Within HSE06, CsGaH2 (space group Pnma) is found to have a calculated band gap of 1.61 eV.

Within HSE06, CuFeS₂ (copper iron disulfide) (space group I4̄2d) is found to have a calculated band gap of 1.57 eV. Experiment gives it a band gap of 0.53 eV (chalcopyrite).

Within PBE, Sr₃Cu₂Au₂ (space group Immm) is found to have a calculated band gap of 0.00 eV.

CdBeO₂ (space group Pna2₁) was studied in HSE06, where its calculated band gap equals 2.93 eV.

Within DD-RSH-CAM with spin-orbit coupling, tetragonal bismuthyl bromide (space group P4/nmm) is found to have a calculated band gap of 3.17 eV. In the lab, it shows a band gap of 2.75 eV (indirect).

Zn₂Al₂S₅ (space group C2) was studied in r2SCAN+rVV10, where its calculated band gap equals 3.41 eV.

Within DD-r2SCANH with spin-orbit coupling, ZrAs₂O₇ (zirconium pyroarsenate) (space group P2₁) is found to have a calculated band gap of 8.23 eV.

Within HSE06, GaAlWO6 (space group P-421m) is found to have a calculated band gap of 2.88 eV.

CdBr₂ (cadmium(II) bromide) (space group P3̄m1) was studied in HSE06, where its calculated band gap equals 4.07 eV. Measurements on CdBr2 (R-3m) find a band gap of 4.5 eV.

YbGaSiH (space group P3m1) was studied in r²SCAN, where its calculated band gap equals 0.00 eV.

Within r²SCAN, Zr₂Ti₅N₈ (space group C2/m) is found to have a calculated band gap of 0.00 eV.

Within HSE06, Ac2PoO2 (space group I4/mmm) is found to have a calculated band gap of 2.45 eV.

RbNa2Ag3Sb2 (space group R-3m) was studied in r2SCAN+rVV10, where its calculated band gap equals 0.76 eV.

Within HSE06, HgHf₂TiS₆ (space group R3̄) is found to have a calculated band gap of 0.73 eV.

Within HSE06, Ge2N2S (space group Cmc21) is found to have a calculated band gap of 3.75 eV.

Within r²SCAN, ilmenite silver metaantimonate (space group R3̄) is found to have a calculated band gap of 0.67 eV. In the lab, it shows a band gap of 2.5 eV (ilmenite, ceramic, 300 K, spectroscopic ellipsometry).

Mg2ZnO3 (space group P-3m1) was studied in HSE06, where its calculated band gap equals 4.97 eV.

BP (boron monophosphide) (space group P3m1) was studied in r²SCAN, where its calculated band gap equals 1.48 eV. As measured, BP (F-43m) has a band gap of 2.0 eV (300 K).

Within LDA, WIr2 (space group Cmcm) is found to have a calculated band gap of 0.00 eV.

Within HSE06, KZrSe₂F (space group P2₁/m) is found to have a calculated band gap of 1.93 eV.

PbThI₆ (space group P3̄1c) was studied in r2SCAN+rVV10, where its calculated band gap equals 3.26 eV.

Na₈AuSc₇O₁₆ (space group C2/m) was studied in r²SCAN, where its calculated band gap equals 0.93 eV.

Li₃CdTaO₅ (space group P1̄) was studied in HSE06, where its calculated band gap equals 4.94 eV.

Within HSE06, ThPBr (space group R3̄m) is found to have a calculated band gap of 1.84 eV.

Within HSE06, Zn₃In₂S₄ (space group P4̄m2) is found to have a calculated band gap of 0.70 eV.

Within HSE06, HgCl2 (space group P-3m1) is found to have a calculated band gap of 3.21 eV. Experiment gives HgCl2 (Pnma) a band gap of 4.4 eV.

Tl₃ZnF₅ (space group P1) was studied in r²SCAN, where its calculated band gap equals 3.61 eV.

AcPt (space group Pm-3m) was studied in PBE, where its calculated band gap equals 0.00 eV.

Within HSE06, Rb2CaHf8N12 (space group C2/m) is found to have a calculated band gap of 2.93 eV.

Within r²SCAN, PdCuZn2 (space group Fm-3m) is found to have a calculated band gap of 0.00 eV.

KTlBr₂ (space group R3̄m) was studied in HSE06, where its calculated band gap equals 4.11 eV.

PdSiI₄ (space group I4̄) was studied in r2SCAN+rVV10, where its calculated band gap equals 1.15 eV.